Computed values

Calculations on Tl₄Nb₄O₁₃ (Pmma, #51) with DFT-r2SCAN yield a magnetic moment of 0.00 μB per atom. Experimentally, TmNiSb (F-43m) has a volume of 20.26 Å³/atom (diffraction). With DFT-r2SCAN, we obtain for half-Heusler TmNiSb a volume of 20.3 Å³ per atom. Calculations on Sc₆AsSe₅ (C2/m, #12) with DFT-PBEsol yield a shear modulus of 46 GPa and a Young's modulus of 119 GPa. With DFT-r2SCAN, we obtain for ZnAl2GeN4 (Pmn21) an electronic permittivity by r2SCAN of 4.77. With r²SCAN+rVV10, we obtain for AlSb₃O₆ (Cmc2₁, #36) a density of 5.36 g/cm³, an energy above competing phases of 174 meV/atom and a cohesive energy of 4.68 eV/atom. Calculations on a CuNbO₃(001) slab (C2/m, #12) (atoms: as cut) with DFT-r2SCAN yield a semilocal ionisation energy of 4.58 eV and a semilocal electron affinity of 3.35 eV. Calculations on PbZrO₄ (I4₁/a, #88) with DFT-HSE06 yield a theoretical band gap of 3.00 eV. With r²SCAN+rVV10, we obtain for Rb₃BiBr₆ (Pnma, #62) a formation energy of -1.57 eV per atom.